Formula	Space group	Case	expt.	Theory	Remark	Result
tetragonal Ni4ScMg3	#123	-	-	r2SCAN+rVV10	-	volume per atom 14.1 Å3/atom
hexagonal Fe3VTa2	#194	neutral vacant Fe site (Va_{Fe}), 36-atom cell	-	r²SCAN	doubtful	density of states N(E) averaged over approximately E_F ± 0.4 eV 0.855 states/eV per atom; spin polarization near the Fermi level 20.18 %; net spin magnetic moment per cell 30.67 μB; largest local magnetic moment (spin contribution) 2.430 μB
(11-20) B8 MgTe surface	-	6.3 Å film	-	r²SCAN	-	E_vac − E_CBM 4.21 eV
AuInSn2	R3m	(11-20) surface, 4.3 Å film	-	LDA	doubtful	density of states N(E) averaged over approximately E_F ± 0.2 eV 0.469 states/eV per atom
tetragonal PtTa	#129	neutral vacant Ta site (Va_{Ta}), 32-atom cell	-	r²SCAN	-	average outward relaxation of the first-neighbor shell around the defect -0.062 angstrom; max. displacement of host atoms 0.194 angstrom
(110) tetragonal La5Se4S surface	#139	9.0 Å film	-	PBEsol	-	surface energy σ 0.57 J m-2
trigonal W2NbTaSe8	#156	neutral vacant Se site (Va_{Se}) (site 1 of 8), 36-atom cell, from the pure elements	-	rev-vdW-DF2	doubtful: it includes the strain energy of another functional's geometry	ΔE_f 2.66 eV
monoclinic Al5Cr	#15	substitutional Mn impurity at the Cr site (Mn_{Cr}), 1 in 6	-	PBEsol	-	a 8.354 angstrom; lattice constant b 4.824 angstrom; c-axis lattice parameter 9.028 angstrom; ⟨d_NN⟩ (dopant site, 12-fold coordination) 2.719 angstrom; relative change in volume per atom -0.204 %
cubic In2La6NO	#225	neutral vacant La site (Va_{La}), 40-atom cell, from the pure elements	-	MACE-MPA-0 (machine-learned potential)	-	ΔE_f 1.51 eV
hexagonal PdZr6Te2	#189	-	-	HISS	-	density of states N(E) averaged over approximately E_F ± 0.2 eV 0.376 states/eV per atom
(10-11) rhombohedral Ag2Pt3 surface	#166	9.6 Å film	-	HSE06	-	computed bandgap 0.00 eV
tetragonal LiRbSe	#129	-	-	PBEsol	-	computed bandgap 2.38 eV
(0001) trigonal Al2ScSi2 surface	#164	6.2 Å film	-	HSE06	-	computed bandgap 0.00 eV
cubic AlLa3O	#221	-	a = 5.032 Å (X-ray powder diffraction)	r²SCAN	-	a 5.039 angstrom
(100) tetragonal SnZn2SiAs4 surface	#121	14.2 Å film	-	HSE06	-	computed bandgap 0.79 eV
tetragonal Al5RhZr	#123	neutral Rh self-interstitial (Rh_{i}), 28-atom cell	-	r2SCAN+SOC	-	density of states N(E) averaged over approximately E_F ± 0.4 eV 0.276 states/eV per atom
(100) tetragonal Sn2Mg2Sr surface	#129	7.1 Å film	-	r²SCAN	-	mean NN distance 2.932 angstrom; slab thickness between the outermost nuclei 5.365 angstrom; smallest interatomic separation 2.740 angstrom
ScZrZn2	P4/mmm	-	-	PBEsol	-	lowest optical-branch frequency at the BZ center (negative for an imaginary mode) 139.5 cm-1
monoclinic Ga2Cu2MgSr	#12	substitutional In impurity at the Mg site (In_{Mg}), 1 in 4	-	r²SCAN	-	a 7.442 angstrom; lattice constant b 4.297 angstrom; c-axis lattice parameter 7.356 angstrom; ⟨d_NN⟩ (dopant site, 12-fold coordination) 2.837 angstrom; relative change in volume per atom 0.476 %
(101) tetragonal SnZn2Ag2 surface	#127	10.7 Å film	-	HSE12s	doubtful: it includes the strain energy of another functional's geometry	surface energy σ 0.52 J m-2
rhombohedral Bi3GaAg3S8	#166	-	-	HSE06	-	density of states N(E) averaged over approximately E_F ± 0.4 eV 0.230 states/eV per atom
YBiCl6	C2	Se substituting for Cl (site 2 of 3), 1 in 24	-	rVV10	-	net spin magnetic moment per cell 1 μB; largest local magnetic moment (spin contribution) 0.659 μB
trigonal In2Ca2S5	#164	sheet, 1 layer	-	HSE06+D3	-	computed smallest valence-to-conduction band gap at the same k-point 1.924 eV; reciprocal of the direction-averaged inverse hole effective mass 0.510 m_0
Na2SnF6	P-31m	O substituting for F, 1 in 36	-	LDA	-	net spin magnetic moment per cell 1 μB; largest local magnetic moment (spin contribution) 0.944 μB
tetragonal PtCo4	#87	-	-	r²SCAN	-	magnetic moment per atom 1.57 μB/atom
YPt2Al3	P-3m1	-	-	BEEF-vdW	doubtful	density of states N(E) averaged over approximately E_F ± 0.4 eV 0.392 states/eV per atom
(111) cubic MgBa2H6 surface	#225	9.2 Å film	-	r²SCAN	-	surface energy σ 0.32 J m-2
alpha-ZnK2Br4	#11	-	-	PBE0-1/3	-	computed largest eigenvalue gap in the neighborhood of the Fermi level 6.319 eV; computed HOMO-LUMO gap 6.319 eV
tetragonal NiCeB4	#139	neutral vacant B site (Va_{B}) (4-fold site), 24-atom cell, from the pure elements	-	WC	doubtful: it includes the strain energy of another functional's geometry	ΔE_f 2.90 eV
orthorhombic In3S4	#65	-	-	HSE06	-	computed bandgap 0.00 eV
monoclinic In2AgCuTe4	#6	-	-	r²SCAN	-	density of states N(E) averaged over approximately E_F ± 0.4 eV 0.077 states/eV per atom; energy relative to the composition-weighted average of AgInTe2 and CuInTe2 in their Pmn21 forms 2.160 meV per atom
triclinic Y5CS5	#2	neutral C self-interstitial (C_{i}), 33-atom cell, from the pure elements	-	r²SCAN	-	ΔE_f -0.39 eV